Computed values

hybrid DFT (HSE06) predicts that GaIn4P3As2 (space group R3m, #160) (uniaxial strain ∥ [11-20]: +3%, transverse dimensions constant) has a calculated E_gap of 0.51 eV.

r²SCAN+D3(BJ)-ATM gives V5Ge (space group Cmmm, #65) an enthalpy of formation of -0.23 eV per atom.

r²SCAN+rVV10 gives GeSb2Te4 (space group R3m) (+2% biaxial strain in the (0001) plane, other dimensions held) (remark: without LO-TO splitting) a maximum zone-center phonon frequency (no LO-TO splitting) of 177 cm-1. Measurements on GeSb2Te4 (alloy, R-3m) find a highest zone-centre phonon of 172.5 cm⁻¹ (film, Raman scattering at 633 nm).

DFT (r2SCAN) gives Zn4CdSTe4 (space group I-4, #82) (using the MgZn4STe4 cell parameters) (remark: without LO-TO splitting) a maximum zone-center phonon frequency (no LO-TO splitting) of 281 cm-1.

rVV10 gives skippenite (Bi2Se2Te) (-1.5% (0001) biaxial strain) a calculated direct gap Eg,dir of 0.516 eV. Experimentally, unstrained Bi2Se2Te (alloy, R-3m) has a band gap of 0.25 eV (ARPES at 10-80 K).

MACE-MPA-0+D3(BJ) (machine-learned potential) gives Zn2CaTeO6 (space group R3, #146) a Voigt–Reuss–Hill shear modulus of 49.25 GPa, a Hill Young's modulus EH of 131.1 GPa, a single-crystal elastic constant C11 of 218.4 GPa, a single-crystal elastic constant C12 of 111.7 GPa, a single-crystal elastic constant C13 of 84.93 GPa and a single-crystal elastic constant C33 of 176.7 GPa.

TASK gives NbZrSe4 (space group I-4m2, #119) (-1.5% uniaxial strain parallel to [001]) a near-Fermi-level density of states (DOS, window half-width ≈ 0.2 eV) of 0.363 states/eV per atom.

DFT (r2SCAN) predicts that BaAs2Bi (space group C2/m, #12) has a Debye temperature ΘD from the average sound velocity of 164.8 K.

DFT-PBEsol gives ZrNi2Zn3 (space group P6/mmm) a single-crystal elastic constant C33 of 263.9 GPa, a single-crystal elastic constant C44 of 64.90 GPa, a free-carrier plasma energy averaged over all directions of 4.370 eV, an in-plane Drude plasma frequency of 3.711 eV, an unscreened plasma frequency along c of 5.455 eV and a ρ0λ averaged over transport directions of 10.95 10⁻¹⁶ Ω m².

PET-OMat-S (machine-learned potential) gives NiInF6 (space group R-3, #148) (+1.5% uniaxial strain parallel to [0001]) a lowest zone-centre optic mode frequency (negative when imaginary) of 124.0 cm-1.

N12 predicts that D022 Ni3Ta has a calculated E_gap of 0.00 eV.

vdW-DF-cx predicts that SnHg2GeAs2P2 (space group C2, #5) (remark: doubtful: it includes the strain energy of another functional's geometry) has an enthalpy of formation of 0.07 eV per atom.

hybrid DFT (HSE06) predicts that Mn2P (space group I4/mcm, #140) has a near-Fermi-level density of states (DOS, window half-width ≈ 0.2 eV) of 0.642 states/eV per atom.

MACE-MPA-0 (machine-learned potential) predicts that ordered Mo0.4W0.6C (space group Amm2, #38) has a Voigt–Reuss–Hill shear modulus of 211.6 GPa, a Hill Young's modulus EH of 545.9 GPa, an isotropic Poisson ratio (VRH) of 0.290, a longitudinal wave velocity of the polycrystalline aggregate of 7.422 km s⁻¹, a vt (polycrystal) of 4.035 km s⁻¹ and a Debye temperature ΘD from the average sound velocity of 616.6 K.

PET-OMAD-S (machine-learned potential) gives Zn3Pb3Se5Te (space group P3m1, #156) an average volume per atom of 30.1 Å^3/atom.

DFT-PBEsol predicts that Hf5SnSe12 (space group F222) has an average volume per atom of 25.1 Å^3/atom.